Calculated properties

vdW-DF2 run on ScCuAl4Ge2 [R-3m] finished: density of states within about 0.2 eV of the Fermi level = 0.208 states/eV per atom
HSE03 run on trigonal Al3PtIrMo3 [P3, trigonal], P3 ordering, 50% unlike pairs finished: calculated band gap = 0.00 eV
DFT-PBEsol run on rhombohedral CdUO4, biaxial ε_∥ = +3%, (0001) plane finished: lowest optical phonon at the zone centre (negative if imaginary) = 86.09 cm⁻¹, mean electronic relative permittivity = 7.144, long-wavelength refractive index (mean over directions) = 2.673, birefringence (extraordinary less ordinary index) = -0.274
TM run on Ti3GeO [Pm-3m] finished: net moment = 0.45 μB per atom
PET-OMat-S (machine-learned potential) run on tetragonal Cu2IrCoHf2Sc2 [P-4m2, tetragonal] finished: lowest optical phonon at the zone centre (negative if imaginary) = 48.95 cm⁻¹
r2SCAN+D3(BJ) run on rhombohedral COTe [R3m, rhombohedral], ε_[11-20] = +2%, uniaxial finished: energy relative to the unstrained cell = 0.266 meV/atom, uniaxial stress, positive in tension = 0.153 GPa
DFT-PBEsol run on rhombohedral Pt3Fe3Mn2 [R-3m, rhombohedral] (remark: not the ground state) finished: energy of formation = 0.05 eV per atom
DFT-HSE06 run on Ru7Co [Fm-3m], +0.8% biaxial strain in the (001) plane finished: density of states within about 0.2 eV of the Fermi level = 0.798 states/eV per atom, energy relative to the unstrained cell = 3.154 meV/atom, mean in-plane stress, positive in tension = 4.727 GPa
r2SCAN-L run on tetragonal Zn3Au5 [P4/mmm, tetragonal] (remark: doubtful: it includes the strain energy of another functional's geometry) finished: energy of formation = -0.14 eV per atom
DFT-PBEsol run on trigonal Li2SiF6 [P321, trigonal] finished: lowest optical phonon at the zone centre (negative if imaginary) = 87.52 cm⁻¹, mean electronic relative permittivity = 1.996, long-wavelength refractive index (mean over directions) = 1.413, birefringence (extraordinary less ordinary index) = -0.008
DFT-HSE06 run on pyrochlore Sn2Bi2O7 [Fd-3m, cubic] finished: calculated band gap = 3.87 eV [experiment: Sn2Bi2O7 (phase not stated): optical gap = 2.75 eV (Tauc plot, hydrothermal powder, UV-vis diffuse reflectance)]
DFT-PBEsol run on W2NiPt [Pmm2], at 2 GPa finished: volume = 14.0 Å³ per atom
DFT-r2SCAN run on Mg5Be2Se3Te4 [R3m] finished: energy of formation = -1.02 eV per atom
DFT-PBEsol run on ZnSe [P63mc] finished: calculated smallest direct gap = 1.246 eV [experiment: ZnSe (cubic, F-43m): band gap = 2.67 eV (300 K)]
mBEEF run on tetragonal NiPdZr4 [I422, tetragonal] finished: energy of formation = -0.45 eV per atom
DFT-HSE06 run on trigonal Pb2BaTe3 [P-3m1, trigonal] finished: calculated band gap = 1.64 eV
MACE-MPA-0 (machine-learned potential) run on hexagonal GaMnZrC [P-6m2, hexagonal] (remark: without LO-TO splitting) finished: top optical phonon = 529 cm⁻¹
DFT-PBEsol run on orthorhombic ZrIn2MgN4 [Pmm2, orthorhombic] finished: lowest optical phonon at the zone centre (negative if imaginary) = 73.48 cm⁻¹
DFT-PBEsol run on Sc4CuZnGa2 [R-3m] finished: density of states within about 0.2 eV of the Fermi level = 0.774 states/eV per atom
DFT-r2SCAN run on monoclinic WTaS5 [C2/c, monoclinic] finished: density = 5.803 g/cm³, mean distance to the nearest neighbour = 2.329 Å, lattice constant a = 10.14 Å, lattice constant b = 7.407 Å, lattice constant c = 8.707 Å, β of the conventional cell = 113.3 °
DFT-HSE06 run on tetragonal GaIn3P4 [I-42m, tetragonal], in the In3GaAs4 lattice finished: calculated smallest direct gap = 0.928 eV [experiment: In0.75Ga0.25P (P63mc): band gap = 1.6 eV (nanostructure, 10 K, photoluminescence assigned to band-to-band emission)]
MACE-MPA-0 (machine-learned potential) run on rhombohedral CuAg [R-3m, rhombohedral] finished: shear modulus (Hill average) = 34.65 GPa, Young's modulus (Hill average) = 93.49 GPa, elastic constant C11 = 163.5 GPa, elastic constant C12 = 81.18 GPa, elastic constant C13 = 67.88 GPa, elastic constant C33 = 167.5 GPa
r2SCAN+D3(BJ) run on monoclinic SnWS4 [Cm, monoclinic] finished: density = 5.732 g/cm³, mean distance to the nearest neighbour = 2.441 Å, lattice constant a = 12.07 Å, lattice constant b = 3.363 Å, lattice constant c = 6.244 Å, β of the conventional cell = 100.0 °
GW (G₀W₀@r2SCAN) run on Ag2SiS3 [P21/c], +1% uniaxial strain along [010] finished: calculated band gap = 2.49 eV
PET-OMat-S (machine-learned potential) run on orthorhombic Zn3GeS2Se2 [Cmmm, orthorhombic] finished: energy of formation = -0.37 eV per atom
DFT-r2SCAN run on orthorhombic MoNb2Hf [Immm, orthorhombic] finished: volume = 18.2 Å³ per atom
r2SCAN+D3(BJ)+SOC run on rhombohedral GaAl4Zn3 [R-3m, rhombohedral] finished: density of states within about 0.2 eV of the Fermi level = 0.330 states/eV per atom
SevenNet-0 (machine-learned potential) run on Cs2SeS2 [Cmc21] finished: bulk modulus = 9 GPa
rVV10 run on tetragonal MnVCaP2 [I-4m2, tetragonal] (remark: doubtful: it relaxed to a cell whose proportions differ from the given one's by over 8%) finished: calculated band gap = 0.00 eV
DFT-HSE06 run on tetragonal Ti2ZrMoO8 [P422, tetragonal], P = 4.5 GPa finished: calculated band gap = 1.77 eV
PET-OMat-S (machine-learned potential) run on tetragonal CuTaTi2 [I4/mmm, tetragonal] finished: lowest optical phonon at the zone centre (negative if imaginary) = 108.3 cm⁻¹
DFT-PBEsol run on tetragonal Ni2Pd5Sb [I4/mmm, tetragonal] finished: density = 11.29 g/cm³, mean distance to the nearest neighbour = 2.621 Å, lattice constant a = 3.973 Å, lattice constant c = 14.38 Å, mean distance from the Ni site to its 12 nearest neighbours = 2.651 Å